According to PET-OMAD-S (machine-learned potential), Ge7Sn in #156 has a volume of 24.2 Å3/atom.
At the MS2 level, GaP in #194 shows a volume of 16.9 Å3/atom. In experiments on GaP (F-43m), the volume is 20.24 Å³/atom (diffraction).
At the PBE level, Cs2I6MnNi in #164 (-1.2% uniaxial strain along [1-100]) shows a volume of 40.6 Å3/atom.
At the r2SCAN level, ThCr2Si2-type As2BaRh2 (-1% uniaxial strain along [100]) shows a volume of 21.3 Å3/atom.
At the MACE-MPA-0 (machine-learned potential) level, rock-salt CdTe in #225 shows a volume of 29.0 Å3/atom. Experimentally, CdTe (F-43m) has a volume of 34.01 Å³/atom (diffraction).
At the PBEsol level, tetragonal GeS2 in I-42d shows a volume of 23.4 Å3/atom. As measured, GeS2 (I-42d) has a volume of 22.88 Å³/atom (diffraction).
At the PBE level, Al2InN4Y in #111 shows a volume of 13.7 Å3/atom.
At the PBE+D3(BJ) level, 1T-HfSe2 in #164 shows a volume of 24.2 Å3/atom.
According to SevenNet-0 (machine-learned potential), Al2AsSb in #115 (P-4m2 order) has a volume of 26.5 Å3/atom.
According to PBE+U, Ge2K2Ni2O7 in #162 has a volume of 12.5 Å3/atom.
At the PBEsol level, spinel CdGa2O4 (-0.5% biaxial strain in the (001) plane) shows a volume of 11.5 Å3/atom.
According to LDA, molysite (Cl3Fe) in #148 has a volume of 20.4 Å3/atom. When it is measured, the volume is 23.12 Å³/atom (diffraction).
According to MACE-MPA-0 (machine-learned potential), C14GeSn in #115 has a volume of 7.4 Å3/atom.
At the SevenNet-0 (machine-learned potential) level, BaO6SnTi2 in #225 shows a volume of 12.7 Å3/atom.
According to SCAN, SnSi4Ge5 in I-4m2 has a volume of 22.6 Å3/atom.
At the LDA level, B1 CNb shows a volume of 10.8 Å3/atom. Experiment gives it a volume of 11.16 Å³/atom (diffraction).
At the PBE level, AsGaInP in #25 shows a volume of 25.0 Å3/atom.
At the optB88-vdW level, As2Cd2Sr in #164 shows a volume of 26.3 Å3/atom.
At the MACE-MPA-0 (machine-learned potential) level, GeO6SiSn in #3 shows a volume of 17.6 Å3/atom.
At the LDA level, InB7N8 in Pmm2 shows a volume of 10.0 Å3/atom.
At the CHGNet 0.3.0 (machine-learned potential) level, In2N5Sc3 in #166 (+1.6% biaxial strain in the (0001) plane) shows a volume of 12.3 Å3/atom.
At the PBE level, CNbSbSn in #156 (at 0.5 GPa) shows a volume of 20.9 Å3/atom.
At the PBEsol level, double perovskite La2MgO6Ti (+1.6% uniaxial strain along [100]) shows a volume of 12.1 Å3/atom. Measurements on unstrained La2MgO6Ti (P21/c) find a volume of 12.10 Å³/atom (diffraction).
At the PBE+U level, MgFeB3O7 in Cmme shows a volume of 8.8 Å3/atom.
According to PBEsol, FeNiB8 in C2/m has a volume of 7.4 Å3/atom.
At the PBEsol level, Ta2WRu in P4/mmm shows a volume of 16.0 Å3/atom.
At the r2SCAN level, Ge2Si2WZr in #5 shows a volume of 15.9 Å3/atom.
At the MACE-MPA-0 (machine-learned potential) level, AlAsInP in #25 (-1.5% biaxial strain in the (001) plane) shows a volume of 24.5 Å3/atom.
According to LDA, Al2Ge2S5 in #164 has a volume of 18.0 Å3/atom.
According to r2SCAN, B2 IrAl in Pm-3m has a volume of 13.4 Å3/atom.
According to GFN1-xTB (tight binding), As3Ga2In in #119 (-1.6% biaxial strain in the (001) plane) has a volume of 24.2 Å3/atom.
At the PET-OMAD-S+D3(BJ) (machine-learned potential) level, defect chalcopyrite CdAl2S4 in I-4 shows a volume of 21.2 Å3/atom. Experiment gives it a volume of 22.82 Å³/atom (diffraction).